hexagonal AuZn5 (P-62m)
functional: MACE-MPA-0 (machine-learned potential)
atomic volume: 15.1 Å3/atom

tetragonal strontium aluminum tantalate (Sr2AlTaO6) (P4/mmm)
functional: PBEsol
atomic volume: 12.0 Å3/atom

triclinic ZnHgIn2F10 (P-1)
functional: LDA
remark: doubtful: it includes the strain energy of another functional's geometry
ΔE_mix vs. C2/c ZnInF5 and C2/c HgInF5: 37.20 meV/atom

orthorhombic LiPr2O3H (Immm)
functional: r2SCAN
atomic volume: 11.7 Å3/atom

Ga7AlN5As3 (P3m1), -1.5% biaxial strain in the (0001) plane
functional: SOGGA
calculated electronic band gap: 0.00 eV

Ti2Cr2C3 (C2/m)
functional: PBEsol
bulk modulus: 224 GPa

trigonal TaV2W3C3 (P3m1), constrained to the TaNb2W3C3 lattice
functional: HSEsol
calculated electronic band gap: 0.00 eV

Zr2Mo3Al (R-3m)
functional: PBEsol
remark: without LO-TO splitting
top zone-centre optical mode: 418 cm-1

orthorhombic Cd3Y6Al2In (Immm)
functional: HSE06
enthalpy of formation: -0.48 eV atom⁻¹

monoclinic Cu10InSn (C2/m)
functional: HSE12s+SOC
atomic volume: 13.7 Å3/atom

Hg3Cd3SeTe5 (P3m1)
functional: PET-MAD-S 1.6 (machine-learned potential)
atomic volume: 34.4 Å3/atom

cubic AgCu (Pm-3m)
functional: HSE06
enthalpy of formation: 0.09 eV atom⁻¹

hexagonal ScTa5 (P-62m)
functional: LDA
DOS within ~0.2 eV of EF: 1.236 states/eV per atom

trigonal HfNb3CN3 (P3m1)
functional: PBEsol
enthalpy of formation: -1.26 eV atom⁻¹

trigonal ScIn2N3 (P3m1)
functional: r2SCAN
remark: doubtful
harmonic mean of the directional hole effective masses: 0.728 m_0

tetragonal Pb2CaAsBr2Cl (P4/mmm)
functional: PBEsol
remark: doubtful
frequency of the lowest Γ-point optical mode (negative values denote imaginary frequencies): -28.23 cm-1

tetragonal Li2LaGaO4 (I-42m)
functional: r2SCAN+D3(BJ)-ATM
atomic volume: 11.4 Å3/atom

Ga2GeSe (I-42d), at 4 GPa
functional: PBEsol
atomic volume: 22.2 Å3/atom

Sn2HfTe6 (C2/m), on the lattice of Sn2TiTe6
functional: rVV10
calculated electronic band gap: 0.00 eV

monoclinic Sb2SeTe2 (C2/m)
functional: r2SCAN+D3(BJ)
atomic volume: 30.9 Å3/atom
measured: Sb2SeTe2 (R-3m): volume 30.32 Å³/atom (302 K, diffraction)

monoclinic Ag3AuSn (Cm)
functional: MACE-MPA-0 (machine-learned potential)
arithmetic mean of the Voigt and Reuss shear moduli: 16.73 GPa
Young's modulus (Voigt–Reuss–Hill average): 46.77 GPa
ω_max(Γ) of the simulation cell: 119.0 cm-1
ΔE_mix vs. I4/m Ag4Sn and I4/m Au4Sn: -26.79 meV/atom
ν (Hill average): 0.397
polycrystalline longitudinal sound velocity: 2.976 km s⁻¹

trigonal GaPbO3 (P-31m)
functional: LDA
harmonic mean of the directional hole effective masses: 0.492 m_0

tetragonal ordered AlSb0.5As0.5 (P4/mmm), +2.4% [110] uniaxial strain
functional: HSE06
calculated electronic band gap: 0.00 eV

trigonal AlPSiS (P3m1)
functional: rev-vdW-DF2
harmonic mean of the directional hole effective masses: 0.470 m_0
arithmetic mean of the Voigt and Reuss shear moduli: 22.50 GPa
Young's modulus (Voigt–Reuss–Hill average): 56.14 GPa
elastic stiffness c11: 137.5 GPa
elastic stiffness c12: 29.89 GPa